{"formula": "tetragonal C2GeSn3", "sg": "I-4m2", "xc": "PET-MAD-S 1.6 (machine-learned potential)", "average volume per atom [Å3/atom]": 20}
{"formula": "orthorhombic MoSe8W3", "sg": "Pmm2", "xc": "MACE-MPA-0+D3(BJ) (machine-learned potential)", "average volume per atom [Å3/atom]": 21}
{"formula": "rhombohedral C3GeSnTa3", "sg": "R3m", "xc": "PET-OMAD-S (machine-learned potential)", "average volume per atom [Å3/atom]": 16}
{"formula": "brownmillerite-type AlCa2MnO5", "xc": "PBE+U", "average volume per atom [Å3/atom]": 12, "expt.": "volume 11.87 Å³/atom (diffraction)"}